InGa₂AlP₄ (P4̄2m) was studied in HSE12, where its computed band gap equals 2.50 eV.
MgTe (R3̄m) was studied in rev-vdW-DF2, where its computed band gap equals 2.00 eV. In experiments on MgTe (F-43m), the band gap is 3.6 eV.
YIn2GaN4 (Pmm2) was studied in DD-PBE0, where its computed band gap equals 1.77 eV.
Within HSE06+D3(BJ), Sc₂PbS₄ (R3̄m) is found to have a computed band gap of 0.00 eV.
Within TASK, Ga4Se3S (P63mc) (-1.2% biaxial strain in the (0001) plane) is found to have a computed band gap of 2.35 eV.
AgScTe2 (P-4m2) was studied in B1WC, where its computed band gap equals 2.22 eV.
La₂AlGa (Amm2) (on the lattice of La2AlSi) was studied in DFT-HSE06, where its computed band gap equals 0.00 eV.
AlSiP (R3m) (+2.25% biaxial strain in the (11-20) plane, other dimensions held) was studied in DFT-PBEsol, where its computed band gap equals 0.89 eV.
Within DFT-HSE06, Hf₃Si₂ (P4/mbm) is found to have a computed band gap of 0.00 eV.
Pt4S2Se5Te (P3m1) (+1% biaxial strain in the (0001) plane) was studied in sX-LDA, where its computed band gap equals 0.00 eV.
Within DFT-HSE06, TiP-type ZrAs (P63/mmc) (at 10 GPa) is found to have a computed band gap of 0.00 eV. Measurements on ZrAs (P63/mmc) at ambient pressure find a band gap of 0 eV (metallic, no gap).
NbNi₂Al (P4/mmm) was studied in DFT-r2SCAN, where its computed band gap equals 0.00 eV. Experiment gives NbNi2Al (Heusler, Fm-3m) a band gap of 0 eV (a metal, no gap).